Within HSE06@PBE, a free-standing 2D crystal of ordered Sn$_{0.5}$Ge$_{0.5}$Se (space group Pmc2$_{1}$) (layer count 3) is found to have a computed minimum direct band gap of 1.177 eV. Within HSE06@PBE, the (010) surface of AlBN2 (space group Cm) (5.3 Å film) is found to have a computed minimum direct band gap of 3.304 eV. ReSTe (space group F$\bar{4}$3m) was studied in LAK, where its computed minimum direct band gap equals 0.840 eV. In the lab, InAgO2 (R-3m) shows a smallest direct gap of 3.0 eV (3-layer polytype, powder, diffuse reflectance). delafossite InAgO$_{2}$ (space group R$\bar{3}$m) was studied in DFT-PBEsol, where its computed minimum direct band gap equals 1.000 eV. As measured, bulk HfO2 (phase not stated) has a smallest direct gap of 5.9 eV. Within HSE06@PBE, t-HfO$_{2}$(100) (thickness t = 12.6 Å) is found to have a computed minimum direct band gap of 5.275 eV. Within HSE06+D4, defect stannite Ga$_{2}$ZnS$_{4}$(101) (thickness t = 13.9 Å) is found to have a computed minimum direct band gap of 3.105 eV. The (010) surface of In3GaP2As2 (space group Cm) (10.4 Å film) was studied in DFT-PBEsol, where its computed minimum direct band gap equals 0.976 eV. Within BLYP, the (001) surface of rock-salt MgS (space group Fm-3m) (12.9 Å film) is found to have a computed minimum direct band gap of 2.902 eV. The (100) surface of TiWO5 (space group Pmn21) (9.5 Å film) was studied in revPBE, where its computed minimum direct band gap equals 1.620 eV. Within DFT-PBEsol, the (101) surface of Bi2O2Se (space group I4/mmm) (3.7 Å film) is found to have a computed minimum direct band gap of 1.960 eV. In experiments on InTe (P63/mmc), the band gap is 1.8 eV (film, 2 layers, scanning tunnelling spectroscopy). A free-standing 2D crystal of InTe (space group P$\bar{6}$m2) (layer count 3) was studied in DFT (LDA), where its computed minimum direct band gap equals 0.703 eV. Within PBE+D3(BJ), a (010) slab of mohite (SnCu$_{2}$S$_{3}$) (thickness t = 11.4 Å) (remark: doubtful: the gap is so narrow that the bands may be crossed or inverted) is found to have a computed minimum direct band gap of 0.139 eV. Within DFT-PBE, BiNbLi$_{2}$O$_{6}$(11$\bar{2}$0) (space group R$\bar{3}$) (thickness t = 5.3 Å) is found to have a computed minimum direct band gap of 1.116 eV. Within HSE06@PBE, a free-standing 2D crystal of BiSbS$_{3}$ (space group P2$_{1}$/m) (layer count 2) is found to have a computed minimum direct band gap of 1.160 eV. NbS2Cl2 (space group C2/m) was studied in HSE06@PBE, where its computed minimum direct band gap equals 2.218 eV. Within HSE06@PBE, SnGeSi$_{4}$(100) (space group Imm2) (hydrogen-terminated film, 4.0 Å thick) is found to have a computed minimum direct band gap of 2.260 eV. Within DFT-r2SCAN, a sheet of AlOCl (space group Pmmn) (3 layers) is found to have a computed minimum direct band gap of 6.901 eV. When Al0.5In0.5N (alloy, wurtzite, P63mc) is measured, the optical gap is 2.56 eV (film, sputtered on sapphire, degenerate n-type 10^20-10^21 cm-3, Burstein-Moss shifted). Within DFT-PBEsol, the (110) surface of InAlN2 (space group I-42d) (10.0 Å film) is found to have a computed minimum direct band gap of 1.207 eV. Measurements on HgCu2I4 (I-42m) find a band gap of 1.96 eV (film, optical measurement). Within DFT-HSE06, beta-HgCu$_{2}$I$_{4}$(101) (space group I$\bar{4}$2m) (thickness t = 5.6 Å) is found to have a computed minimum direct band gap of 2.351 eV. In the lab, bulk NaNO2 (Imm2) shows an optical gap of 3.22 eV (77 K, optical absorption onset). Within DFT-r2SCAN, ferroelectric NaNO$_{2}$(010) (thickness t = 13.6 Å) is found to have a computed minimum direct band gap of 2.324 eV. Measurements on AlN (F-43m) find a smallest direct gap of 5.93 eV (film, spectroscopic ellipsometry). AlN(110) (space group F$\bar{4}$3m) (thickness t = 6.2 Å) was studied in HSE06@PBE, where its computed minimum direct band gap equals 3.995 eV. Within HSE06@PBE, ordered Ge$_{0.4}$Si$_{0.6}$(100) (space group C2/m) (hydrogen-terminated film, 5.7 Å thick) is found to have a computed minimum direct band gap of 2.301 eV. A sheet of Bi3SbTe6 (space group Pm) (1 layer) was studied in r²SCAN+D3(BJ), where its computed minimum direct band gap equals 1.320 eV. Within DFT-HSE06, ordered ZnS$_{0.75}$Se$_{0.25}$ (space group P3m1) is found to have a computed minimum direct band gap of 2.821 eV.